Simulation summary

[r2SCAN+U] CuRuO2 (copper ruthenium oxide) (P21/m): modulus of elasticity in shear = 41 GPa, Young modulus = 114 GPa
[DFT (PBEsol)] Co-Ga compound Co3Ga2 (R-3m): modulus of elasticity in shear = 56 GPa, Young modulus = 153 GPa
[DFT (PBEsol)] Zr-Nb-Fe compound Zr2Nb3Fe7 (P-3m1): modulus of elasticity in shear = 69 GPa, Young modulus = 184 GPa
[r2SCAN+U] Be2CoAl3O8 (beryllium cobalt aluminum oxide) (P21/c), spin polarisation off: modulus of elasticity in shear = 161 GPa, Young modulus = 395 GPa
[r2SCAN meta-GGA] LiMgH3 (lithium magnesium hydride) (R3c): modulus of elasticity in shear = 35 GPa, Young modulus = 83 GPa
[r2SCAN meta-GGA] MgB2O4 (Pccn): modulus of elasticity in shear = 67 GPa, Young modulus = 172 GPa
[r2SCAN+rVV10] Li2HgSnSe4 (Pmn21): modulus of elasticity in shear = 13 GPa, Young modulus = 34 GPa
[r2SCAN meta-GGA] eskolaite (chromia): modulus of elasticity in shear = 118 GPa, Young modulus = 304 GPa; vs lab value: shear modulus = 130 GPa (α-alumina structure, polycrystal, 300 K), Young's modulus = 276 GPa (probably elevated)
[r2SCAN+rVV10] Sr8ON4 (F-43m): modulus of elasticity in shear = 18 GPa, Young modulus = 49 GPa
[DFT (PBEsol)] Ac-Co-Ni compound AcCoNi4 (Cmmm): modulus of elasticity in shear = 57 GPa, Young modulus = 150 GPa
[r2SCAN meta-GGA] WReCo4B2 (Amm2): modulus of elasticity in shear = 149 GPa, Young modulus = 384 GPa
[r2SCAN meta-GGA] Y-Ni-Pt compound YNiPt (P63/mmc): modulus of elasticity in shear = 37 GPa, Young modulus = 101 GPa
[r2SCAN meta-GGA] ZrNbO4 (I41md): modulus of elasticity in shear = 85 GPa, Young modulus = 226 GPa
[r2SCAN+U] V3O5 (P2/c): modulus of elasticity in shear = 94 GPa, Young modulus = 245 GPa
[r2SCAN meta-GGA] W-Rh compound WRh (Pmma): modulus of elasticity in shear = 153 GPa, Young modulus = 395 GPa
[r2SCAN meta-GGA] rocksalt lithium bromide: modulus of elasticity in shear = 19 GPa, Young modulus = 45 GPa; vs lab value: shear modulus = 15.02 GPa (NaCl structure, polycrystal, 298 K, Voigt-Reuss-Hill average of single-crystal constants, from single-crystal elastic constants), Young's modulus = 37.67 GPa (NaCl structure, polycrystal, 298 K, Voigt-Reuss-Hill average of single-crystal constants, from single-crystal elastic constants)
[r2SCAN meta-GGA] akimotoite (magnesium metasilicate) (R-3): modulus of elasticity in shear = 134 GPa, Young modulus = 333 GPa; vs lab value: shear modulus = 132 GPa (akimotoite); MgSiO3 (phase not stated): Young's modulus = 90 GPa (ceramic)
[r2SCAN+rVV10] YB3O6 (yttrium metaborate) (P1): modulus of elasticity in shear = 33 GPa, Young modulus = 85 GPa
[r2SCAN meta-GGA] CrSi2 (I4/mmm): modulus of elasticity in shear = 191.3 GPa, Young modulus = 442 GPa; vs lab value: CrSi2 (P6222): shear modulus = 147 GPa, Young's modulus = 354.6 GPa (single crystal)
[r2SCAN meta-GGA] C10 Cr3 Li4 Na1 O36 Sc6 (P-3): modulus of elasticity in shear = 38 GPa, Young modulus = 97 GPa
[r2SCAN+U+rVV10] Ni16O15(OH)2 (P-1): modulus of elasticity in shear = 92 GPa, Young modulus = 238 GPa
[r2SCAN meta-GGA] W5Si (tungsten silicide) (P4/nmm): modulus of elasticity in shear = 169.3 GPa, Young modulus = 428 GPa
[DFT (PBEsol)] rocksalt yttrium arsenide: modulus of elasticity in shear = 55 GPa, Young modulus = 134 GPa
[r2SCAN meta-GGA] Zr-Ti-Cr-Mn compound ZrTiCrMn3 (P63mc): modulus of elasticity in shear = 71 GPa, Young modulus = 154 GPa